Simulation summary

cadmium thiochromite thiospinel
functional: LAK
atomic volume: 20.2 Å^3/atom
lab value: volume 19.05 Å³/atom (diffraction)

1T-TiSe2 (P-3m1)
functional: B3LYP
remark: it relaxed far from the starting structure; from a calculation that gave no moduli
single-crystal elastic constant C11: 79.4 GPa
single-crystal elastic constant C12: 15.8 GPa
single-crystal elastic constant C13: 0.0 GPa
single-crystal elastic constant C33: 0.2 GPa
single-crystal elastic constant C44: 0.0 GPa
single-crystal elastic constant C66: 31.8 GPa
lab value: C11 120 GPa (trigonal, single crystal, inelastic neutron scattering), C12 42 GPa (trigonal, single crystal, inelastic neutron scattering), C33 39 GPa, C44 14.3 GPa, C66 39 GPa (trigonal, single crystal, inelastic neutron scattering)

α-manganomanganic oxide
functional: revPBE+D3
remark: D3 may have made this false; without LO-TO splitting
top zone-centre optical mode: 595 1/cm
lab value: highest zone-centre phonon 660 cm⁻¹ (tetragonal spinel, single crystal, 300 K, Raman scattering)

alpha-lithium metaborate
functional: r²SCAN+D4
formation energy: -2.57 eV per atom
lab value: formation enthalpy -246.7 kcal/mol (298 K)

2H-tungsten(IV) selenide (P63/mmc)
functional: optB88-vdW
a: 3.330 Å
unit-cell parameter c: 13.233 Å
lab value: a = 3.282, c = 12.96 Å (2H hexagonal, quoted from earlier work)

Al2Mg3O12Si3 (Ia-3d)
functional: r²SCAN0
remark: the highest of several
ωLO(Γ): 1092 1/cm

Ag2GeS3 (Cmc21)
functional: PBEsol
atomic volume: 21.6 Å^3/atom
lab value: volume 22.06 Å³/atom (diffraction)

B2 CoTi
functional: vdW-DF2
single-crystal elastic constant C33: 227 GPa
single-crystal elastic constant C44: 58.3 GPa
single-crystal elastic constant C66: 58.3 GPa
lab value: C44 68 GPa (rectangular parallelepiped resonance)

B4Cr3 (Immm)
functional: PBEsol
atomic volume: 7.8 Å^3/atom
lab value: volume 8.20 Å³/atom (diffraction)

Al2Fe3Si4 (Cmcm)
functional: HSEsol
formation energy: -0.11 eV per atom

trippkeite copper(II) metaarsenite
functional: PBE0
bulk modulus B0: 24 GPa

cubic Laves phase cerium dialuminide
functional: MS2
magnetic moment: 0.35 μB/atom

NiAs-type PbPt
functional: vdW-DF2
formation energy: -0.30 eV per atom
lab value: formation enthalpy -69 kJ/mol (give or take 0.034, by direct synthesis calorimetry)

Ag2Lu (I4/mmm)
functional: MS2
formation energy: -0.32 eV per atom

inverse spinel diiron nickel tetraoxide (Imma)
functional: BLYP
atomic volume: 10.7 Å^3/atom

kieserite-type FeSO4·H2O
functional: HSE06+D3
remark: D3 may have made this false
atomic volume: 10.0 Å^3/atom
lab value: volume 10.10 Å³/atom (113 K, diffraction)

SrTa2O6 (Pnma)
functional: revTPSS
formation energy: -3.01 eV per atom

NbPt3 (P21/m)
functional: vdW-DF3-opt2
a: 4.901 Å
b: 5.572 Å
unit-cell parameter c: 9.342 Å
β: 100.69 degrees
lab value: b = 5.537 Å (on the paper's own axes)

erbium monosilicide (ErSi) (Cmcm)
functional: MACE-MPA-0 (a learned potential that was trained on PBE), at its own relaxed structure and not DFT's
atomic volume: 21.2 Å^3/atom
lab value: volume 20.49 Å³/atom (diffraction)

ytterbium dititanate (Yb2Ti2O7) (Fd-3m)
functional: r²SCAN+D4
G_iso: 112 GPa
isotropic Young's modulus: 285 GPa
Poisson's ratio (polycrystalline average): 0.269
single-crystal elastic constant C11: 371 GPa
single-crystal elastic constant C12: 124 GPa
single-crystal elastic constant C13: 124 GPa

A15 IrV3
functional: r²SCAN0
atomic volume: 13.1 Å^3/atom
lab value: volume 13.70 Å³/atom (diffraction)

InKSe2 (C2/c), r2SCAN+rVV10 optimized structure
functional: r²SCAN0
theoretical direct gap Eg^dir: 3.48 eV
lab value: InKSe2 (C2/c): band gap 2.71 eV (film, UV/visible spectroscopy)

LaPdBi (F-43m)
functional: HSEsol
G_iso: 40.1 GPa
isotropic Young's modulus: 104 GPa
Poisson's ratio (polycrystalline average): 0.293
single-crystal elastic constant C11: 149 GPa
single-crystal elastic constant C12: 50.9 GPa
single-crystal elastic constant C13: 50.9 GPa
lab value: Young's modulus 83 GPa (half-Heusler, polycrystal, PEM)

C11b moly disilicide
functional: revPBE+D3
single-crystal elastic constant C33: 575 GPa
single-crystal elastic constant C44: 227 GPa
single-crystal elastic constant C66: 227 GPa
lab value: C33 514 GPa (C11b, single crystal, 0 K values), C44 207 GPa (C11b, single crystal, 0 K values), C66 193.6 GPa